{"formula": "Mn3Co3Sn2", "sg": "Amm2", "case": "-2% biaxial strain in the (001) plane", "xc": "GGA-PBE", "lattice constant a [Å]": 4.239, "lattice constant b [Å]": 5.424, "lattice constant c [Å]": 9.417, "density [g/cm³]": 8.882, "mean distance to the nearest neighbour [Å]": 2.524, "shortest distance from Co to its first shell of neighbours [Å]": 2.459}
{"formula": "AlCoAg2", "sg": "P3m1", "case": "external pressure of 2.5 GPa", "xc": "r2SCAN meta-GGA", "lattice constant a [Å]": 2.803, "lattice constant c [Å]": 8.663, "density [g/cm³]": 8.496, "mean distance to the nearest neighbour [Å]": 2.583, "mean distance from the Co site to its 12 nearest neighbours [Å]": 2.688}
{"formula": "alpha-quartz silicon(IV) oxide", "xc": "GGA-PBEsol", "lattice constant a [Å]": 4.948, "lattice constant c [Å]": 5.441, "density [g/cm³]": 2.594, "mean distance to the nearest neighbour [Å]": 1.621, "shortest distance from O to its first shell of neighbours [Å]": 1.621, "longest distance from O to its first shell of neighbours [Å]": 1.624, "lab value": "a = 4.98, c = 5.46 Å (diffraction), density 2.65 g/cm³ (β-quartz (low-temperature, trigonal), 298 K)"}
{"formula": "GaIn6SbAs6", "sg": "R3m", "case": "external pressure of 1.5 GPa", "xc": "r2SCAN meta-GGA", "lattice constant a [Å]": 4.289, "lattice constant c [Å]": 73.47, "density [g/cm³]": 5.661, "mean distance to the nearest neighbour [Å]": 2.598, "shortest distance from In to its first shell of neighbours [Å]": 2.623, "longest distance from In to its first shell of neighbours [Å]": 2.812}
{"formula": "elpasolite cesium lithium lanthanum chloride", "sg": "Fm-3m", "case": "external pressure of 4 GPa", "xc": "GGA-PBE", "lattice constant a [Å]": 10.33, "density [g/cm³]": 3.767, "mean distance to the nearest neighbour [Å]": 2.715, "shortest distance from La to its first shell of neighbours [Å]": 2.716, "longest distance from La to its first shell of neighbours [Å]": 2.716, "change in volume [%]": -13.74, "lab value": "Cs2LiLaCl6 (elpasolite (cubic K2NaAlF6 type), Fm-3m) at ambient pressure: a = 10.724 Å (powder X-ray diffraction); Cs2LiLaCl6 (elpasolite, Fm-3m): density 3.3 g/cm³ (single crystal, Ce-doped)"}
{"formula": "ordered SnS1.5Se0.5", "sg": "P3m1", "case": "external pressure of 2 GPa", "xc": "PBE+D3(BJ)", "lattice constant a [Å]": 3.682, "lattice constant c [Å]": 11.26, "density [g/cm³]": 5.182, "mean distance to the nearest neighbour [Å]": 2.599, "shortest distance from Se to its first shell of neighbours [Å]": 2.679, "longest distance from Se to its first shell of neighbours [Å]": 2.679}
{"formula": "orthorhombic MgSiN2", "sg": "Pna21", "case": "-0.5% biaxial strain in the (010) plane", "xc": "GGA-PBE", "lattice constant a [Å]": 5.282, "lattice constant b [Å]": 6.522, "lattice constant c [Å]": 5.002, "density [g/cm³]": 3.099, "mean distance to the nearest neighbour [Å]": 1.833, "shortest distance from N to its first shell of neighbours [Å]": 1.743, "lab value": "MgSiN2 (Pna21): a = 5.282, b = 6.459, c = 4.986 Å (293 K, powder XRD, on the paper's own axes); unstrained MgSiN2 (Pna21): density 3140 kg/m³, or 3.14 g/cm³ (ceramic, 300 K)"}
{"formula": "ordered Pd2Ge0.5Si0.5", "sg": "Pmmn", "xc": "r2SCAN meta-GGA", "lattice constant a [Å]": 4.341, "lattice constant b [Å]": 5.620, "lattice constant c [Å]": 7.165, "density [g/cm³]": 10.00, "mean distance to the nearest neighbour [Å]": 2.487, "shortest distance from Pd to its first shell of neighbours [Å]": 2.391}